When a 2D slab of NiO₈Cl₂ is calculated with RPBE+U, the magnetic moment per atom is 0.18 μB per atom.
When YGa₃N₄ (space group Pm) is calculated with DFT-PBE, the mean distance d_avg of the 4 nearest atoms from the Y site is 2.212 angstrom.
When TiMo₃Ge₈ (space group Pm) is calculated with DFT-PBEsol, the mean atomic volume is 15.7 A^3/atom.
When Ta2NbVO10 (space group Pm) (-2.4% biaxial strain in the (001) plane) is calculated with DFT-r2SCAN, the mean atomic volume is 13.1 A^3/atom.
As measured, KCu2VSe4 (Ama2) has a = 7.58, b = 18.484, c = 5.565 Å (293 K, diffraction, on the paper's own axes). We ran DFT-PBE on KCu2VSe4 (space group Ama2) (-2% biaxial strain in the (100) plane) and found that its a-axis length is 7.861 angstrom, its cell length b is 18.53 angstrom, its lattice parameter c is 5.510 angstrom, its volumetric mass density is 4.411 g/cm3, its ⟨d_NN⟩ is 2.476 angstrom and its min. Se–1NN distance is 2.297 angstrom.
We ran rigid-ion Morse (force field) on CaZn₆O₇ (space group Imm2) and found that its mean atomic volume is 12.4 A^3/atom.
We ran rev-vdW-DF2 on TiNbAlC (space group P6̄m2) and found that its average DOS within approximately ±0.2 eV of the Fermi level is 0.337 states/eV per atom.
When YPb2TaO6 (space group P4/mmm) (at 12 GPa) is calculated with DFT-PBE, the mean atomic volume is 13.9 A^3/atom.
We ran GW (G₀W₀@PBE) on TiPBr (space group P3m1) (-0.5% biaxial strain in the (0001) plane) and found that its calculated E_g (direct) is 1.818 eV.
When WMoSe₂Te₂ (space group P2₁/m) (+0.8% (001) biaxial strain) is calculated with PBE+D3(BJ), the a-axis length is 6.142 angstrom, the cell length b is 3.390 angstrom, the lattice parameter c is 13.31 angstrom, the volumetric mass density is 8.363 g/cm3, the ⟨d_NN⟩ is 2.627 angstrom and the min. Se–1NN distance is 2.519 angstrom.
When ordered Mg₀.₇₅Zn₀.₂₅S (space group Pm3̄m) is calculated with DFT-PBE, the lowest optical phonon frequency at Γ (imaginary shown as negative) is 45.58 cm^-1.
We ran DFT-PBEsol on Fe₂Ni₃Ag₃ (space group P4mm) (remark: doubtful: it includes the strain energy of another functional's geometry) and found that its formation enthalpy is 0.25 eV/atom.
When Si (Fd-3m) is measured, the Vickers hardness is 1100 kgf/mm², the longitudinal speed of sound is 9.1 km/s, the transverse speed of sound is 5.35 km/s (298 K, isotropic average from elastic moduli) and the Debye temperature is 647 K. When Si is calculated with GFN1-xTB (tight binding), the Vickers hardness (empirical model) is 7.065 GPa, the speed of sound (longitudinal, polycrystalline) is 8.306 km/s, the v_t (polycrystal) is 4.696 km/s and the θ_D from the mean sound velocity is 555.1 K.
We ran DFT-PBE on WMo2S6 (space group P3m1) and found that its calculated E_g (direct) is 1.528 eV.
We ran DFT-r2SCAN on InGa₃Al₂N₆ (space group Cm) (remark: doubtful) and found that its reciprocal of the direction-averaged inverse hole effective mass is 0.653 m₀.
When VReS2Te2 (space group P-6m2) (+1.5% biaxial strain in the (0001) plane) is calculated with rev-vdW-DF2, the mean atomic volume is 20.6 A^3/atom.
We ran PET-MAD-S 1.6 (machine-learned potential) on CoNiSi4 (space group R-3m) (-0.8% uniaxial strain along [0001]) and found that its elastic strain energy is 0.692 meV atom⁻¹ and its σ (uniaxial, tension positive) is -2.173 GPa.
When HfSnO₄ (space group P4̄m2) is calculated with DFT-PBEsol, the lowest optical phonon frequency at Γ (imaginary shown as negative) is 37.36 cm^-1, the relative permittivity ε_r (electronic contribution, averaged over directions) is 5.249, the direction-averaged n(0) is 2.291 and the optical anisotropy Δn (n_e − n_o) is -0.066.
When unstrained In5Bi3 (I4/mcm) is measured, a = 8.544, c = 12.68 Å (X-ray powder diffraction). When In5Bi3 (space group I4/mcm) (-2% uniaxial strain along [110]) is calculated with DFT (LDA), the a-axis length is 8.199 angstrom, the lattice parameter c is 12.81 angstrom, the volumetric mass density is 9.267 g/cm3, the ⟨d_NN⟩ is 3.152 angstrom, the min. Bi–1NN distance is 3.084 angstrom and the longest Bi bond length in the first coordination shell is 3.540 angstrom.
We ran DFT-PBE on MnZn3 (space group P4/mmm) (+0.8% biaxial strain in the (001) plane) and found that its a-axis length is 3.909 angstrom, its lattice parameter c is 3.632 angstrom, its volumetric mass density is 7.511 g/cm3, its ⟨d_NN⟩ is 2.668 angstrom, its min. Zn–1NN distance is 2.668 angstrom and its longest Zn bond length in the first coordination shell is 2.764 angstrom.
When VW (space group Cmmm) is calculated with DFT-PBEsol, the lowest optical phonon frequency at Γ (imaginary shown as negative) is 217.5 cm^-1.
We ran DFT (LDA) on YSc₂In₂N₅ (space group Imm2) (ε_biax = +2% in the (001) plane, all other strains zero) and found that its conduction-band effective mass is 0.27 m₀.
We ran rSCAN on TiSiC₂ (space group R3m) (remark: doubtful: it includes the strain energy of another functional's geometry) and found that its formation enthalpy is -0.21 eV/atom.
We ran DFT-PBE on a 2D slab of GeBiInTe₄ (biaxially strained in plane by -1%) (remark: doubtful) and found that its reciprocal of the direction-averaged inverse hole effective mass is 0.303 m₀.